First-principles data

1. orthorhombic Ga2AlPAs2 [Imm2]: PBEsol volume 21.9 Å³/atom
2. GeIBr2 [C2/m], at 8 GPa: rVV10 theoretical band gap 1.05 eV
3. Bi3SbS4O4 [Amm2]: r2SCAN (remark: doubtful: the gap is so narrow that the bands may be inverted) mean electron effective mass 0.36 m_e
4. tetragonal ordered Sc0.2Al0.8N [I-4m2]: PBEsol theoretical smallest direct gap 2.577 eV; vs expt.: Sc0.2Al0.8N (wurtzite, P63mc): band gap = 5.4 eV (film, optical absorption)
5. tetragonal Rb2RuClBr5 [I4mm]: PET-OMat-S (machine-learned potential) shear modulus (Hill average) 5.15 GPa, Young's modulus (Hill average) 13.10 GPa, elastic constant C11 16.96 GPa, elastic constant C12 3.84 GPa, elastic constant C13 7.51 GPa, elastic constant C33 14.67 GPa
6. tetragonal Co4Si [I4/m], ε_[001] = -0.5%, uniaxial: r2SCAN volume 10.8 Å³/atom
7. VCoGe [F-43m]: rSCAN formation energy -0.40 eV/atom
8. cubic ScCu4Zn [F-43m]: PET-OMat-S (machine-learned potential) lowest optical phonon at the zone centre (negative if imaginary) 88.13 cm⁻¹